Computed values

rhodium iridium tin phosphide (Rh₃Ir₂Sn₂P) [I4mm, #107] by r2SCAN => magnetic moment 0.00 Bohr magnetons per atom
barium bismuth oxide (BaBi₂O₆) [P3̄1m, #162] by optB86b-vdW => magnetic moment 0.00 Bohr magnetons per atom
lithium titanium ruthenium silicide (LiTi₂Ru₃Si₃) [Amm2, #38] by PBEsol => magnetic moment 0.00 Bohr magnetons per atom
strontium mercury cadmium fluoride (SrHgCdF₆) [P3m1, #156] by r2SCAN => magnetic moment 0.00 Bohr magnetons per atom
Ru2GaGe [Fm-3m] by r2SCAN => magnetic moment 0.00 Bohr magnetons per atom
Y-Ir-Sn compound Y₂IrSn [Fm3̄m, #225] by r2SCAN+rVV10 => magnetic moment 0.00 Bohr magnetons per atom
BaAu2Te2 [P-3m1] by r2SCAN+rVV10 => magnetic moment 0.00 Bohr magnetons per atom
Pt5AlP [P4/mmm] by r2SCAN => magnetic moment 0.00 Bohr magnetons per atom
Ho2MgNi2 [P4/mbm] by r2SCAN (remark: 4f moments left out) => magnetic moment 0.00 Bohr magnetons per atom
ErNiSb2 [P4/nmm] by r2SCAN (remark: 4f moments left out) => magnetic moment 0.00 Bohr magnetons per atom
BeCN₂ [Pmc2₁, #26] by r2SCAN+rVV10 => magnetic moment 0.00 Bohr magnetons per atom
CuSiBSe₄ [I4̄, #82] by r2SCAN => magnetic moment 0.00 Bohr magnetons per atom
Eu₂NH₂ [P3̄m1, #164] by r2SCAN (remark: the magnetic order is undecided) => magnetic moment 0.00 Bohr magnetons per atom
uranium copper silicide (UCu₂Si₂) [I4/mmm, #139] by r2SCAN => magnetic moment 0.00 Bohr magnetons per atom [observed: saturation moment per atom = 0.31 μB (single crystal, 4.2 K, magnetisation)]
CuNbMoS4 [Pmm2] by r2SCAN => magnetic moment 0.00 Bohr magnetons per atom
lithium barium aluminum phosphide (Li₃Ba₄AlP₂) [R3m, #160] by BEEF-vdW => magnetic moment 0.07 Bohr magnetons per atom
Ag2HgSnS4 [Pmn21] by r2SCAN+rVV10 => magnetic moment 0.00 Bohr magnetons per atom
Ca2Ni2Al [C2/c] by r2SCAN => magnetic moment 0.00 Bohr magnetons per atom
NdNi4Tl [F-43m] by r2SCAN (remark: 4f moments left out) => magnetic moment 0.00 Bohr magnetons per atom
Ac-Cu compound AcCu₅ [Cmcm, #63] by r2SCAN => magnetic moment 0.00 Bohr magnetons per atom
tetragonal CsPb₂Cl₅ by r2SCAN+rVV10 => magnetic moment 0.00 Bohr magnetons per atom
KLi2TaTe4 [I-42m] by r2SCAN+rVV10 => magnetic moment 0.00 Bohr magnetons per atom
PbFCl-type strontium bromide fluoride by vdW-DF3-opt2 => magnetic moment 0.00 Bohr magnetons per atom
CsMnO₄ (caesium permanganate) [F4̄3m, #216] by r2SCAN => magnetic moment 0.00 Bohr magnetons per atom